[PBE] monoclinic ordered RuGe₀.₂₅Si₀.₇₅ (space group #6), in the unit cell of Pt₄GeSi₃: density of states within about 0.2 eV of the Fermi energy = 0.978 states/eV per atom
[optB86b-vdW] trigonal TaNb₂WC₂ (space group #156), P3m1 ordering, 20% unlike pairs: density of states within about 0.4 eV of the Fermi energy = 0.392 states/eV per atom
[PBEsol] cubic zirconium disulfide (space group #225): volume = 19.8 Å³/atom
[LDA (VWN)] YAgOTe (space group P3m1): density of states within about 0.2 eV of the Fermi energy = 0.303 states/eV per atom, average Fermi velocity = 2.905 10⁵ m/s
[r2SCAN] TiV2NbO8 (space group Cmmm): density of states within about 0.4 eV of the Fermi energy = 0.295 states/eV per atom, DOS spin polarization near EF = 98.97 %
[HSE06@PBE] monoclinic ordered Sn₀.₅Ge₀.₂₅Si₀.₂₅O₂ (space group #10), biaxial ε∥ = +0.75%, (001) plane: computed band gap Eg = 2.84 eV
[PBEsol] cubic La₂MnNiO₆ (space group #225): magnetization M = 0.50 Bohr magnetons per atom; vs experiment: La2MnNiO6 (B-site ordered monoclinic double perovskite, P21/c): saturation moment per atom = 0.425 μB (ceramic, 10 K, SQUID-VSM magnetometry)
[r2SCAN] rhombohedral LaTi₂BiO₆ (space group #155): volume = 12.2 Å³/atom
[PBEsol] hexagonal Ru₄GePb (space group #174): density of states within about 0.4 eV of the Fermi energy = 1.397 states/eV per atom, DOS spin polarization near EF = -3.58 %, maximum site-projected spin moment = 0.208 μ_B
[r2SCAN] rutile vanadium dioxide: single-crystal elastic constant C13 = 152.6 GPa, single-crystal elastic constant C33 = 486.2 GPa, single-crystal elastic constant C44 = 131.1 GPa, maximum site-projected spin moment = 0.888 μ_B, Poisson's ratio νH in the Hill approximation = 0.285
[PBE] tetragonal KMnAs (space group #129): maximum site-projected spin moment = 3.430 μ_B; vs experiment: ordered moment = 4.03 μB (powder, for Mn, 14 K, neutron diffraction)
[PBE] monoclinic ordered Hf₀.₇₅Zr₀.₂₅O₂ (space group #12), -3% biaxial strain in (001), no Poisson relaxation: average electron effective mass = 0.66 m_0
[PBE] cubic RbSbP₂ (space group #227): crystal density = 2.360 g cm⁻³, ⟨dNN⟩ = 3.056 Å, length of lattice vector a = 11.49 Å, ⟨d⟩ from the Rb site to its 20 NNs = 4.847 Å
[PBE] InGaAsP (space group Pmc21): computed band gap Eg = 0.30 eV
[HSE06@PBE] Al2InGaO6 (space group R3): computed band gap Eg = 4.78 eV
[PBEsol] rhombohedral LaLuCO (space group #160), +1.5% strain applied along the [0001] axis: mean lateral strain ε_lat = -0.363 %
[MS2] t-zirconia, +3% biaxial strain in (110), no Poisson relaxation: computed Eg (direct) = 4.364 eV; vs experiment: ZrO2 (tetragonal, P42/nmc): smallest direct gap = 5.87 eV (film, nanostructure, 5 nm layers in Al2O3 nanolaminate, Al2O3 absorption subtracted, optical transmission and reflection)
[PBEsol] Fe2NCl (space group C2): magnetization M = 0.83 Bohr magnetons per atom
[MACE-MPA-0 (machine-learned potential)] Co4GeTi (space group P-6m2): G_Hill = 48.90 GPa, isotropic Young's modulus in the Voigt–Reuss–Hill (VRH) scheme = 135.6 GPa, single-crystal elastic constant C11 = 302.9 GPa, single-crystal elastic constant C12 = 170.6 GPa, single-crystal elastic constant C13 = 121.6 GPa, single-crystal elastic constant C33 = 355.6 GPa
[SevenNet-0+D3(BJ) (machine-learned potential)] monoclinic ordered In₂S₂.₅Se₀.₅ (space group #5), biaxial ε∥ = +0.8%, (010) plane: E(ε) − E(0) = 0.676 meV atom⁻¹, mean biaxial stress (tension positive) = 0.583 GPa
[PBE+D3(BJ)] orthorhombic InB₃N₄ (space group #44): volume = 11.4 Å³/atom
[PBEsol+D3(BJ)] In6P5As (space group Pm), +3% biaxial strain in the (001) plane (remark: doubtful: the gap is so narrow that the bands may be crossed or inverted): computed band gap Eg = 0.10 eV
[PBE] Ti₃SSe₅, 2D sheet, in the unit cell of Mo₃SSe₅: electron affinity = 5.52 eV
[AM05] TiGeSiO6 (space group P2) (remark: doubtful: it includes the strain energy of another functional's geometry): formation energy from the elements = -2.41 eV atom⁻¹